Calculated properties

RbTlHgS2 (space group P2/c, No. 13) by DFT-r2SCAN (remark: doubtful) => hole mass (harmonic mean over directions) 0.885 m_e
Cu2CdSnS2Te2 (space group Fmm2, No. 42) by v2-sregTM => density of states within about 0.2 eV of the Fermi level 0.048 states/eV per atom
Ca4Zn4Si3Ge (space group Imm2) by PET-OMat-S (machine-learned potential) => transverse speed of sound in a polycrystal 3.033 km/s, elastic Debye temperature 359.1 K
ZrRuTe (space group F-43m, No. 216) by DFT-PBEsol => volume 20.3 Å³/atom
ZnCdAl2Br8 (space group P1) by r2SCAN+D3(BJ) => lowest optical phonon at the zone centre (negative if imaginary) 30.62 cm⁻¹
InGa2P3 (space group I-4m2), -3% biaxial strain in the (001) plane by HSEsol => calculated band gap 1.87 eV
VNi2Zn (space group P4/mmm, No. 123) by DFT-PBEsol => elastic constant C13 160.7 GPa, elastic constant C33 271.4 GPa, elastic constant C44 128.2 GPa, Drude plasma energy (mean over directions) 5.200 eV, Drude plasma energy (in the basal plane) 5.092 eV, Drude plasma energy (along c) 5.411 eV
HfSnTe4 (space group P-1) by rev-vdW-DF2 => density of states within about 0.4 eV of the Fermi level 0.442 states/eV per atom
ZnAl3 (space group C2/m, No. 12) by DFT-r2SCAN => resistivity at 300 K 3.7 μΩ cm
PbMgSSe (space group P6_3mc, No. 186), 1 GPa by RS-DDH => calculated band gap 2.10 eV
layered LiNbO2, -1% isotropic strain within the (10-10) plane by SOGGA => volume 9.2 Å³/atom [experiment: unstrained LiNbO2 (P63/mmc): volume 9.66 Å³/atom (diffraction)]
Ba3NiO4 (space group R-3c), +1.2% uniaxial strain along [11-20] by DFT-HSE06 => volume 18.5 Å³/atom
PdSbAs (space group Pmn2_1, No. 31), (001) plane strained biaxially by +1.6%, remaining dimensions unchanged by r2SCAN+SOC => density of states within about 0.2 eV of the Fermi level 0.373 states/eV per atom, energy relative to the unstrained cell 7.764 meV/atom, mean in-plane stress, positive in tension 3.516 GPa
Nb2Ta3V (space group R-3m) by DFT-HSE06 => calculated band gap 0.00 eV
Ag2PbSiS2Se2 (space group C2, No. 5) by DFT-HSE06 => calculated smallest direct gap 2.349 eV, hole mass (harmonic mean over directions) 0.621 m_e
ZrS2 (space group R-3m, No. 166) by r2SCAN+D3(BJ) => volume 23.0 Å³/atom